First-principles data

PBE predicts that a neutral Zr vacancy defect (site 1 of 2) in HfZr2TiN4 (R3m) (32-atom cell) has a density of states N(E) averaged over approximately EF ± 0.4 eV of 0.296 states/eV per atom.

PBEsol predicts that D03 TaW3 has a density of states N(E) averaged over approximately EF ± 0.2 eV of 0.388 states/eV per atom and a mean magnitude of the group velocity on the Fermi surface of 7.758 10⁵ m/s.

PBEsol gives a neutral As-on-P antisite (next to 3 Al and 1 Ga) in Ga2AlPAs2 (Pm) (24-atom cell) a calculated largest eigenvalue gap in the neighborhood of the Fermi level of 0.989 eV and a calculated energy gap between occupied and unoccupied states of 0.989 eV.

Measurements on H2NiO2 (P-3m1) find a band gap of 3.5 eV (powder, UV-Vis diffuse reflectance edge) and an ordered moment of 2 μB (beta, brucite type, powder, for Ni, neutron diffraction). HSE06 gives theophrastite (H2NiO2) a calculated largest eigenvalue gap in the neighborhood of the Fermi level of 4.774 eV, a calculated energy gap between occupied and unoccupied states of 4.774 eV and a maximum local spin moment of 1.729 μ_B.

PBE gives SnPbSi6(11-20) (R3m) (12.3 Å film) a surface formation energy of 0.76 J/m2.

LDA gives a nanosheet of In2SeS (R3m) (1 layer) (remark: doubtful) a CBM depth below vacuum of 4.92 eV.

r²SCAN+rVV10 gives PtNiAl2 (P21) (remark: doubtful) a density of states N(E) averaged over approximately EF ± 0.2 eV of 0.205 states/eV per atom.

PBEsol gives the (100) surface of gallium niobate (GaNbO4) (I-4m2) (3.8 Å film) an average distance from each atom to its closest neighbor of 1.881 Å, a distance between the top and bottom atomic planes of the slab of 3.076 Å and a separation of the closest pair of atoms of 1.807 Å.

r²SCAN+D3(BJ) gives In4Se3S (C2/m) a V/N of 28.9 Å³ per atom.

RPBE predicts that FeRu3 (P63/mmc) has a density of states N(E) averaged over approximately EF ± 0.2 eV of 0.876 states/eV per atom.

PBEsol predicts that orthorhombic calcium titanium oxide(001) (10.7 Å film) has an IP of 6.19 eV.

PBEsol0 gives Cd2TeSe (P-4m2) a calculated energy gap of 1.83 eV.

r²SCAN+rVV10 predicts that a neutral Si vacancy defect (site 4 of 5) in Sn3Ge4Si5 (P3m1) (36-atom cell) has a calculated energy gap between occupied and unoccupied states of 0.000 eV.

r²SCAN+SOC gives HfZrCO (R3m) a density of states N(E) averaged over approximately EF ± 0.4 eV of 0.275 states/eV per atom.

Experimentally, SiO2 (amorphous) has a mean surface energy of 0.259 J/m² (296 K, surface enthalpy, dried precipitated silica gel, heat of solution calorimetry). PBEsol predicts that alpha-cristobalite silicon dioxide(001) (P4_12_12) (8.6 Å film) (remark: doubtful: it includes the strain energy of another functional's geometry) has a surface formation energy of 2.16 J/m2.

PW91 predicts that a thin (11-20)-oriented layer of InGaN2 (about 8 Å thick (on the ordered crystal's own axes), with Bi for the outermost In) has an IP of 4.67 eV.

PBE gives Ba2Pb2Hf2ZrTiO12 (Fmmm) a V/N of 14.2 Å³ per atom.

HSE06 gives Tl2BrCl (P4/mmm) (remark: doubtful: it includes the strain energy of another functional's geometry) an excess enthalpy over a mechanical mixture of Fm-3m TlBr and Fm-3m TlCl of 8.437 meV atom⁻¹.

r²SCAN gives the (11-20) surface of MgZn3O4 (R-3m) (6.1 Å film) (remark: doubtful: it includes the strain energy of another functional's geometry) a surface formation energy of 1.81 J/m2.

HSE06@PBE gives Ga2AlP3 (Cc) a calculated energy gap of 2.29 eV.

PBEsol predicts that Mg3SiGe2N3P3 (P31m) has an incompressibility of 84 GPa.

revPBE+D3(BJ) gives Ge replacing In in InBP2 (P-4m2) (1 in 8) (remark: doubtful: it includes the strain energy of another functional's geometry) a ΔE_sub of 0.40 eV.

PBEsol predicts that Mg4TeSe3(11-20) (R3m) (6.5 Å film) has a CBM depth below vacuum of 3.16 eV.

PBEsol predicts that Hf3NbN4 (Pm-3m) has a density of states N(E) averaged over approximately EF ± 0.4 eV of 0.369 states/eV per atom.

PBE+D3(BJ) predicts that InGaSeTe (R3m) (under -2.4% of biaxial strain in the (0001) plane (on the ordered crystal's own axes)) has a calculated largest eigenvalue gap in the neighborhood of the Fermi level of 0.769 eV and a calculated energy gap between occupied and unoccupied states of 0.769 eV.

PBEsol predicts that Ru2GaP(100) (P2_1) (14.3 Å film) has an E_vac − EF of 4.46 eV.

LDA predicts that Mg3CdHg5Zn3S12 (P31m) has a conduction-band effective mass of 0.11 mₑ.

When SnS2 (P-3m1) is measured, the smallest direct gap is 2.88 eV (optical measurement). LDA gives 4H-SnS2 (P63mc) a calculated direct band gap of 1.229 eV.

LDA predicts that InGaAlAs3(10-10) (P6_3mc) (3.5 Å film) has a calculated energy gap of 1.52 eV.

PBE predicts that bcc iron(111) (Im-3m) (12.2 Å film) has a density of states N(E) averaged over approximately EF ± 0.2 eV of 1.117 states/eV per atom, a DOS spin polarization near EF of 17.64 % and a maximum local spin moment of 2.787 μ_B.

PBE predicts that the (11-20) surface of SrSi2 (P-3m1) (4.0 Å film) (remark: doubtful: it includes the strain energy of another functional's geometry) has a surface formation energy of 0.69 J/m2.

PBE gives Pb3S2Se (P-3m1) (remark: doubtful) a hole conductivity effective mass (directional harmonic mean) of 0.131 mₑ.